First-principles data

[PBE+D3(BJ)] WMoSe4 in Pmmn: theoretical smallest direct gap = 1.061 eV; vs lab value: WMoSe4 (alloy, P63/mmc): smallest direct gap = 1.56 eV (optical absorption at room temperature)
[DFT-PBEsol] InGaNAs in P3m1, (11-20) surface, 5.6 Å film: mean distance to the nearest neighbour = 2.073 Å, distance between the film's outermost nuclei = 4.568 Å, shortest distance between two atoms = 1.842 Å
[DFT-PBE] SnMgO2 in P4/nmm, (100) surface, 6.2 Å film: electron affinity = 3.56 eV
[DFT (LDA)] FeCo2 in I4/mmm: net moment = 1.80 μB/atom
[SevenNet-l3i5 (machine-learned potential)] ScGaO3(11-20) surface in #148, d_slab = 7.8 Å: surface energy = 1.21 J/m2
[PET-OMAD-S (machine-learned potential)] ordered GaP0.25Sb0.75 in #38: shear modulus (Hill average) = 28.88 GPa, Young's modulus (Hill average) = 73.53 GPa, Poisson's ratio (Hill average) = 0.273, Vickers hardness (empirical estimate) = 4.361 GPa, longitudinal speed of sound in a polycrystal = 4.160 km/s, transverse speed of sound in a polycrystal = 2.325 km/s
[DFT (LDA)] ordered Ta0.5Nb0.5C(110) surface in #123, d_slab = 6.7 Å (remark: doubtful: it includes the strain energy of another functional's geometry): surface energy = 2.03 J/m2
[DFT (LDA)] Mo4S3Te5 in Pm, sheet, 2 layers (remark: doubtful): work function = 4.58 eV